[MACE-MPA-0 (machine-learned potential)] Pb6S5Se [P2/m, #10]: cell volume per atom = 28 Å^3/atom
[PET-OMat-S (machine-learned potential)] HfTiSi4 [Amm2, #38]: cell volume per atom = 15 Å^3/atom
[PBE+D3] CdO [Fm-3m]: cell volume per atom = 14 Å^3/atom; vs expt.: volume 12.94 Å³/atom (diffraction)
[SevenNet-0 (machine-learned potential)] Zr2Nb3CN4 [Immm, #71]: cell volume per atom = 12 Å^3/atom